First-principles data

| Compound | Symmetry | Theory | Result | measured |
|---|---|---|---|---|
| cubic SrThIr4 | F-43m, cubic | r2SCAN | net magnetization 0.00 Bohr magnetons per atom | - |
| (101)-oriented tetragonal Ba3GaO5 surface | I4/mcm, tetragonal | r2SCAN | surface formation energy 0.55 J/m2 | - |
| (10-2)-oriented monoclinic SbAs3Te6 surface | P21/m, monoclinic | r2SCAN+rVV10 | ionization potential (IP) 4.81 eV | - |
| inverse Heusler Fe2CoSi | F-43m, cubic | PBEsol | maximum magnetic moment on an individual atom 2.59 μB; magnetization 1.34 T; absolute value of the spin polarization at EF 62 %; energy by which FM order is favored over the best competing order 120 meV per magnetic atom | saturation moment per atom = 1.22 μB (polycrystal, 5 K, SQUID magnetometry at 5 T) |